formula  space group  case  measured  functional  remark  result
In3GaP3Sb  R3m  -  -  PBEsol  doubtful: the gap is so narrow that the bands may be crossed or inverted  calculated E_gap 0.02 eV
MgYCu3Ag  R3m  -  -  r2SCAN  -  wavenumber of the lowest-lying optical phonon at the Brillouin zone centre (negative if imaginary) 94.32 cm^-1
SrAu2GeSn  Imm2  -  -  PBEsol  without LO-TO splitting  highest phonon wavenumber at q = 0 (without LO–TO splitting) 222 cm^-1
SrCu2O2  I4_1/amd  uniaxially strained by +2% along [001], zero transverse strain  -  PBEsol  without LO-TO splitting  highest phonon wavenumber at q = 0 (without LO–TO splitting) 585 cm^-1
ordered In0.25Al0.75N  Amm2  -  -  PET-OMAD-S (machine-learned potential)  -  direction-averaged lattice contribution to the thermal conductivity at 300 K 74.95 W/(m·K); average κL at 300 K (isotopically pure) 75.38 W/(m·K)
Pt7Al  Fm-3m  -  -  GFN1-xTB (tight binding)  -  V/N 16.3 Å^3/atom
MgPdCuGe  F-43m  -  -  HSE06  -  calculated E_gap 0.00 eV
LaIr  P6_3/mmc  -  -  r2SCAN  -  V/N 25.1 Å^3/atom
Zr4Al5B3  P-6m2  -  -  r2SCAN  -  E_form -0.44 eV per atom
AlCl2I  C2/m  -  -  HSE06+D3  doubtful: it relaxed to a cell whose proportions differ from the given one's by over 8%  V/N 37.0 Å^3/atom
BaAuSi2Ge  I4mm  -  -  r2SCAN  -  V/N 21.5 Å^3/atom
Si  Ia-3  pressure: 2 GPa  -  PET-OMAD-S (machine-learned potential)  -  wavenumber of the lowest-lying optical phonon at the Brillouin zone centre (negative if imaginary) 68.94 cm^-1
ordered Rb1.5K0.5Se  P-4m2  -  -  PET-MAD-S 1.6 (machine-learned potential)  without LO-TO splitting  highest phonon wavenumber at q = 0 (without LO–TO splitting) 119 cm^-1
MgRuIrSn  F-43m  -  -  r2SCAN+SOC  -  density of states N(E) averaged over approximately EF ± 0.2 eV 0.335 states/eV per atom; Fermi velocity averaged over the Fermi surface 7.319 10⁵ m/s
ceria (CeO2)  -  +1.5% (111) biaxial strain, out-of-plane dimension fixed  -  PET-OMat-S+D3(BJ) (machine-learned potential)  -  energy relative to the unstrained structure 7.130 meV/atom; average in-plane stress (tensile positive) 5.470 GPa
WVGe2Si2  Cm  -  -  r2SCAN  -  ρ 8.698 g cm⁻³; mean nearest-neighbour distance 2.584 angstrom; a 8.591 angstrom; length of lattice vector b 3.236 angstrom; unit-cell edge length c 6.462 angstrom; conventional-cell β 112.0 deg
YScPdAg  Amm2  -  -  LDA  -  density of states N(E) averaged over approximately EF ± 0.2 eV 0.694 states/eV per atom; Fermi velocity averaged over the Fermi surface 3.739 10⁵ m/s
PbSiGe2  Pmm2  -  -  HISS  -  calculated E_gap 0.00 eV
K3H2Br  P-3m1  -  -  PBEsol  -  me* 0.47 m0
SnGe2SeTe2  P3m1  -  -  HSE06  doubtful: it includes the strain energy of another functional's geometry  E_form -0.16 eV per atom
hexagonal VSi2  -  [11-20], [1-100] shear strain component = +1.5%  -  r2SCAN  -  density of states N(E) averaged over approximately EF ± 0.2 eV 0.545 states/eV per atom; energy relative to the unstrained structure 1.515 meV/atom; shear stress τ 2.587 GPa
half-Heusler TaIrGe  -  -  -  WC  -  me* 0.27 m0
LuSbO3  R3m  -  -  PBEsol  -  calculated E_gap 3.35 eV
Ni3S2  R32  -  -  r2SCAN  -  product of resistivity and electron mean free path along the c direction 17.67 10⁻¹⁶ Ω m²
TiGeSi  C2/m  -  -  PBEsol  -  calculated E_gap 0.00 eV
ordered SiSe1.75S0.25  P3m1  -  -  LDA  -  V/N 20.3 Å^3/atom
Ac4N2Se3  C2/m  -  -  PBEsol  -  G_VRH 23.70 GPa; isotropic Young's modulus in the Voigt–Reuss–Hill (VRH) scheme 60.42 GPa; Poisson's ratio (Voigt–Reuss–Hill average) 0.275; polycrystalline P-wave velocity 3.106 km s⁻¹; transverse wave speed cT in a polycrystalline solid 1.732 km s⁻¹
ZnSe  Fm-3m  +1% biaxial strain in the (001) plane  unstrained ZnSe (zincblende, F-43m): highest zone-centre phonon = 207 cm⁻¹ (Raman scattering)  PBEsol  without LO-TO splitting  highest phonon wavenumber at q = 0 (without LO–TO splitting) 103 cm^-1
Nb4Ta3TiSi4  C2/m  -  -  r2SCAN  -  ρ 9.042 g cm⁻³; mean nearest-neighbour distance 2.637 angstrom; a 5.272 angstrom; length of lattice vector b 14.21 angstrom; unit-cell edge length c 5.271 angstrom; conventional-cell β 92.08 deg
SnO  Pca21  -  -  r2SCAN+rVV10  -  wavenumber of the lowest-lying optical phonon at the Brillouin zone centre (negative if imaginary) 80.56 cm^-1
A15 V3Pt  -  uniaxially strained by +1.5% along [110], zero transverse strain  -  HISS  -  density of states N(E) averaged over approximately EF ± 0.2 eV 0.813 states/eV per atom; energy relative to the unstrained structure 3.752 meV/atom; uniaxial stress (+ tensile, − compressive) 5.968 GPa
BaCdCu2O4  Cmmm  -  -  HSE06  -  V/N 16.1 Å^3/atom